First-principles data

With PBE+D3(BJ), we obtain for a selenium-for-sulfur substitution (SeS) in 2H-tantalum(IV) sulfide in P6$_{3}$/mmc, hexagonal (1 in 16) a cell length a of 3.311 Å, a unit-cell parameter c of 11.79 Å, a ⟨d⟩ from the doped site to its 3 NNs of 2.605 Å and a per-atom volume change ΔV/V$_{0}$ of 1.052 %.
Calculations on the (010) surface of thortveitite-type manganese pyrovanadate (8.5 Å film) with DFT (LDA) yield a surface formation energy of 0.93 J m-2.
With rev-vdW-DF2, we obtain for PbO in Pmn21 a volume per atom of 19.1 Å³ per atom. In experiments on PbO (P4/nmm), the volume is 19.64 Å³/atom (2 K, diffraction).
Calculations on Mg$_{2}$STe in P3m1, trigonal with PET-MAD-S 1.6 (machine-learned potential) yield a volume per atom of 27.8 Å³ per atom.
Calculations on a neutral vacant titanium site (VTi) in strontium titanium oxide in R3m, rhombohedral (35-atom cell) with DFT-PBEsol yield a highest spin moment of any atom of 0.396 μ_B.
With DFT-PBE, we obtain for an iron-for-nickel substitution (FeNi) (site 1 of 3) in Pt$_{2}$Ni$_{5}$ in R$\bar{3}$m, rhombohedral (20% Fe) a DOS near E$_{F}$ (about ±0.4 eV) of 1.255 states/eV per atom, a spin polarisation near the Fermi level of -58.93 %, a total spin moment per cell of 6.069 μ_B and a highest spin moment of any atom of 2.778 μ_B.
With PBE+D3(BJ), we obtain for HfZrS$_{4}$ in P$\bar{3}$m1, trigonal a cell length a of 3.615 Å, a unit-cell parameter c of 45.89 Å, a density ρ of 5.089 g/cm³, a mean nearest-neighbour distance of 2.546 Å and an average bond length from Hf to its 6 closest atoms of 2.539 Å.
Calculations on the (010) surface of TiNbO$_{4}$ in Cmmm, orthorhombic (13.6 Å film) with DFT-PBE yield a surface formation energy of 0.42 J m-2.
Calculations on the (11$\bar{2}$0) surface of LaAgO$_{2}$ in R$\bar{3}$m, rhombohedral (3.8 Å film) with PBE+D3(BJ) yield a calculated band gap E$_{g}$ of 2.78 eV.
With DFT-PBEsol, we obtain for a neutral vacant oxygen site (VO) (site 1 of 7) in Mg$_{4}$Zn$_{3}$O$_{7}$ in Cm, monoclinic (28-atom cell) an average displacement of first-nearest-neighbor atoms away from the defect site of -0.090 Å and a maximum displacement of a host atom from its unrelaxed position of 0.439 Å.
With PBE+D3(BJ), we obtain for CaCdSn$_{4}$Cu$_{2}$O$_{8}$ in I4mm, tetragonal a formation enthalpy of -1.23 eV atom⁻¹.
With DFT (LDA), we obtain for a fluorine-for-oxygen substitution (FO) (next to 1 Ir and 2 Pt) in IrPtO$_{4}$ in Cmmm, orthorhombic (1 in 16) a DOS near E$_{F}$ (about ±0.4 eV) of 0.557 states/eV per atom.